Calculated properties

SbGaCl6 (C2)
functional: r2SCAN+D3(BJ)
computed band gap Eg: 3.1 eV

InSc2Al4N7 (R3m), +1% biaxial strain in the (0001) plane
functional: HSE06
computed band gap Eg: 2.7 eV

IrMn8 (I4/mmm)
functional: GGA-PBEsol
remark: not the ground state; doubtful
computed band gap Eg: 0.0 eV

Pb2GeSiP4 (I-4), on the lattice of Hg2GeSiP4
functional: HSE06
computed band gap Eg: 0.0 eV

Cs2AuBi (Cmcm), +3% biaxial strain in the (001) plane
functional: r²SCAN
computed band gap Eg: 1.1 eV

Ga2Al4P3Sb3 (P-4m2), -1.2% biaxial strain in the (001) plane
functional: HSE12s
computed band gap Eg: 1.1 eV

tetragonal SrMoO4
functional: LDA
computed band gap Eg: 3.6 eV

Y4In2O (P21/m), -1% biaxial strain in the (001) plane
functional: r²SCAN
computed band gap Eg: 0.0 eV

NaNbF3 (Imma)
functional: N12
remark: doubtful: the cells may be in different spin or electronic states, so their differences needn't come from the stated change
computed band gap Eg: 0.0 eV

MoSnPtS6 (P3m1)
functional: rev-vdW-DF2
computed band gap Eg: 0.0 eV

CsRbNaYCl6 (F-43m), -0.8% biaxial strain in the (001) plane
functional: r²SCAN
computed band gap Eg: 5.6 eV

Au6In2Ag (C2/m)
functional: BEEF-vdW
computed band gap Eg: 0.0 eV

LiAgTlAlS4 (I-4)
functional: r²SCAN
computed band gap Eg: 1.4 eV

ThNI, sheet
functional: HSE06
computed band gap Eg: 3.8 eV

Sc3Hf2ZrRu3Ir3 (Imm2), -0.75% biaxial strain in the (010) plane
functional: HSE06
computed band gap Eg: 0.0 eV

TaSTe (F-43m)
functional: vdW-DF-cx
computed band gap Eg: 0.0 eV

RuNiSi (P4/nmm)
functional: rMS-RPBEl
computed band gap Eg: 0.0 eV

HgCoC4N4Se4 (I-4), +0.8% biaxial strain in the (001) plane
functional: HISS
computed band gap Eg: 3.8 eV

CH6BF4N3 (R3m)
functional: mTASK
computed band gap Eg: 7.9 eV
experiment: optical gap 6.42 eV (UV transmission cut-off edge)

MgCd2Zn4Te7 (R3m), at 1 GPa
functional: HSE06
computed band gap Eg: 1.9 eV

Sc2AlN3 (Cm)
functional: GGA-PBEsol
computed band gap Eg: 1.2 eV

Tl2PdF3Br (Amm2)
functional: GGA-PBEsol
computed band gap Eg: 1.0 eV

MnPd4Ag (P-1), on the lattice of MnPd4Cu
functional: HSE12s
computed band gap Eg: 0.0 eV

LaFe2AlO6 (P4/mmm)
functional: r²SCAN
computed band gap Eg: 0.0 eV

Mg3SSe2 (P3m1)
functional: HSE12
computed band gap Eg: 4.1 eV

CsCl-type RhTi
functional: HSE06
computed band gap Eg: 0.0 eV
experiment: RhTi (phase not stated): band gap 0 eV (a metal, no gap)

HfRu6Sn (P4/mmm)
functional: PBEsol+SOC
computed band gap Eg: 0.0 eV

Sr2Pd4As3Pb (P-4m2), -1.5% biaxial strain in the (110) plane
functional: r²SCAN
computed band gap Eg: 0.0 eV

Ca6Al2O (Fm-3m), on the lattice of Ca6In2O
functional: AM05
computed band gap Eg: 0.0 eV

TiCoIrCu (P4_222), on the lattice of TiCoIrAl
functional: PBEsol+DMFT
computed band gap Eg: 0.0 eV

As3N5 (C2/c)
functional: vdW-DF3-opt1
computed band gap Eg: 1.8 eV

CrCu3 (I4/mmm), on the lattice of CrAl3
functional: mBEEF
computed band gap Eg: 0.0 eV